According to HSE06@PBE, InAl3N4 [Cm] (-0.5% uniaxial strain along [001]) has a computed band gap of 3.51 eV.
According to PBEsol, NbReSi [P-62m] has a computed band gap of 0.00 eV. Experimentally, NbReSi (Ima2) has a band gap of 0 eV (a metal, no gap).
According to revTPSS, Li2Cr3SeO8 [R-3m] has a computed band gap of 0.00 eV.
According to HSE06, Tl8C4Te2SeS [R3m] (under biaxial strain of +2% in the (11-20) plane, other dimensions fixed) (remark: doubtful: the step to a band edge, which was taken from another method's bands, may not hold here) has a computed band gap of 0.00 eV.
At the SCAN level, Mo2FeB2 [P4/mbm] (under uniaxial strain of -1% in the [100] direction) shows a computed band gap of 0.00 eV.
According to HSE06+D3(BJ), AgCu3O2 [R-3m] has a computed band gap of 1.89 eV.
According to TPSS, Ge5Si2C [P3m1] (under uniaxial strain of +3% in the [11-20] direction) has a computed band gap of 0.00 eV.
According to PBEsol, TiCrN2 [R-3m] has a computed band gap of 0.00 eV.
According to PBEsol, Sc2RuAlO6 [P4/mmm] has a computed band gap of 0.00 eV.
According to optB88-vdW, NiCuIn [P3m1] has a computed band gap of 0.00 eV.
According to SCAN, HfO2 [Pca21] has a computed band gap of 4.91 eV. Measurements on HfO2 (monoclinic, P21/c) find a band gap of 5.7 eV.
According to r²SCAN+D3(BJ), Al4Se3S [P3m1] (under biaxial strain of +1.5% in the (0001) plane) has a computed band gap of 1.45 eV.
At the PBE level, Li2CuSb [Fm-3m] shows a computed band gap of 0.00 eV.
According to PBE, Si2CGe [P-4m2] (under uniaxial strain of +2% in the [110] direction) has a computed band gap of 0.00 eV.
At the r²SCANh level, ScInN2 [R-3m] (+2% biaxial strain in the (0001) plane) shows a computed band gap of 2.86 eV.
At the PBE level, InAlBN3 [P3m1] (at the lattice parameters of GaAlBN3) shows a computed band gap of 1.19 eV.